HSE predicts that half-Heusler TiPdSn (F-43m) has an electronic contribution to the dielectric constant of 20.1, an index of refraction of 4.49, a birefringence magnitude of 0.000, a sub-bandgap reflectance of 0.404 and an electronic polarizability of 12.1 Å³ per formula unit. HSE gives CrSnF₄ (C2/c) an electronic contribution to the dielectric constant of 3.01, an index of refraction of 1.74, a birefringence magnitude of 0.039, a sub-bandgap reflectance of 0.072 and an electronic polarizability of 8.41 Å³ per formula unit. r²SCAN and r²SCAN+rVV10 predicts that BaYAuTe₂Se (Cmcm) (remark: has imaginary modes) has an electronic contribution to the dielectric constant of 8.52, an index of refraction of 2.92, a birefringence magnitude of 0.134, a sub-bandgap reflectance of 0.240, an electronic polarizability of 30.3 Å³ per formula unit and a max. polar LO freq. of 190 cm⁻¹. In the lab, Ni2SiO4 (orthorhombic, Pnma) shows a refractive index of 1.987 (at 589 nm, middle principal value). HSE gives Ni₂SiO₄ (Fd3̄m) an electronic contribution to the dielectric constant of 3.80, an index of refraction of 1.95, a birefringence magnitude of 0.000, a sub-bandgap reflectance of 0.104 and an electronic polarizability of 7.53 Å³ per formula unit. HSE predicts that BaAg₂SiSeS₃ (P1) has an electronic contribution to the dielectric constant of 5.50, an index of refraction of 2.35, a birefringence magnitude of 0.156, a sub-bandgap reflectance of 0.162 and an electronic polarizability of 27.5 Å³ per formula unit. r²SCAN+U and HSE06 gives Na₂Fe(SO₄)F₃ (P2₁/m) an electronic contribution to the dielectric constant of 2.40, an ionic contribution to the dielectric constant of 5.75, an index of refraction of 1.55, a birefringence magnitude of 0.080, a sub-bandgap reflectance of 0.047 and an electronic polarizability of 10.3 Å³ per formula unit. HSE gives Li₅TaO₅ (C2/c) an electronic contribution to the dielectric constant of 2.93, an index of refraction of 1.71, a birefringence magnitude of 0.060, a sub-bandgap reflectance of 0.069 and an electronic polarizability of 10.6 Å³ per formula unit. HSE predicts that Te2SO7 (Pmn21) has an electronic contribution to the dielectric constant of 3.90, an index of refraction of 1.97, a birefringence magnitude of 0.076, a sub-bandgap reflectance of 0.107 and an electronic polarizability of 16.0 Å³ per formula unit. r²SCAN gives Ag₅(PO₄)Se (P4/nmm) an electronic contribution to the dielectric constant of 6.21, an ionic contribution to the dielectric constant of 7.34, an index of refraction of 2.49, a birefringence magnitude of 0.224, a sub-bandgap reflectance of 0.183 and an electronic polarizability of 26.1 Å³ per formula unit. r²SCAN and HSE06 predicts that Ba₂LaRuO₆ (C2/m) has an electronic contribution to the dielectric constant of 5.00, an ionic contribution to the dielectric constant of 23.3, an index of refraction of 2.24, a birefringence magnitude of 0.012, a sub-bandgap reflectance of 0.146 and an electronic polarizability of 21.4 Å³ per formula unit. r²SCAN+U and HSE06 predicts that AgW(PO₄)₂ (C2/m) has an electronic contribution to the dielectric constant of 3.21, an ionic contribution to the dielectric constant of 5.57, an index of refraction of 1.79, a birefringence magnitude of 0.121, a sub-bandgap reflectance of 0.080 and an electronic polarizability of 17.4 Å³ per formula unit. In experiments on Mn(OH)2 (P-3m1), the refractive index is 1.723 (pyrochroite, at 589 nm) and the size of the birefringence is 0.04 (at 589 nm, optically negative). HSE gives pyrochroite Mn(OH)₂ an electronic contribution to the dielectric constant of 2.99, an index of refraction of 1.73, a birefringence magnitude of 0.062, a sub-bandgap reflectance of 0.071 and an electronic polarizability of 4.17 Å³ per formula unit.